Calculated properties

rock-salt NbC (space group Fm-3m) by PBEsol (remark: without LO-TO splitting) → highest Γ-point phonon frequency 542 cm-1 [expt.: zone-centre TO phonon 17 THz (zone-centre optical mode, TO and LO not distinguished)]
rock-salt HfN (space group Fm-3m) by r2SCAN → volume 11 A^3/atom [expt.: volume 11.53 Å³/atom (diffraction)]
GeSi3C3Sn (space group R3m), -0.5% uniaxial strain along [1-100] by PBEsol → computed bandgap energy 0.0 eV
Cd3F2Br2Cl2 (space group Fmmm), +1% uniaxial strain along [001], other dimensions held by PBE → me* 0.30 m₀
Al3B5N8 (space group Imm2), at 4.5 GPa by rev-vdW-DF2 → maximum first-shell bond length around nitrogen 1.625 Å, volume change -8.932 %
SnZnO2 (space group P3m1) by PBEsol → crystal density 5.949 g/cc, average nearest-neighbor distance ⟨dNN⟩ 2.051 Å, unit cell dimension a 3.300 Å, c 6.393 Å, mean distance between the tin site and the 4 closest atoms 2.361 Å
GeSn2N4 (space group Pm) by PBEsol → computed bandgap energy 0.5 eV
ScMn6Ge6 (space group P6/mmm), +1% uniaxial strain along [1-100] by PBE → average transverse strain -0.203 %
CsCl-type MgAu by PBEsol → bulk modulus B 93 GPa
AgCuGa2Se4 (space group I-4), at 3 GPa by HSE06 → computed bandgap energy 1.4 eV
L10 FePd, spins alternating (001) planes by PBEsol → density of states within about 0.4 eV of the Fermi energy 1.026 states/eV per atom, largest single-site spin moment (m_max) 2.897 μ_B, energy relative to the ferromagnetically initialized state 74.07 meV per Fe atom [expt.: FePd (P4/mmm): ordered moment 3.01 μB (for Fe, extrapolated from room temperature to 0 K, by neutron diffraction)]
NaSbSeTe (space group P3m1) by PET-OMat-S (machine-learned potential) (remark: doubtful: it relaxed to a cell whose proportions differ from the given one's by over 8%) → lowest optical phonon frequency at Γ (imaginary shown as negative) 39.97 cm-1
Pt2PdNiSi4 (space group Pm) by MACE-MPA-0 (machine-learned potential) (remark: without LO-TO splitting) → highest Γ-point phonon frequency 390 cm-1
Na2CdSe2 (space group Ibam) by PBEsol → lowest optical phonon frequency at Γ (imaginary shown as negative) 44.17 cm-1
CoAgAl (space group P3m1) by PET-OMat-S (machine-learned potential) → lowest optical phonon frequency at Γ (imaginary shown as negative) 79.29 cm-1
GeSb2Se4 (space group I-4m2) by SevenNet-l3i5 (machine-learned potential) → volume 27 A^3/atom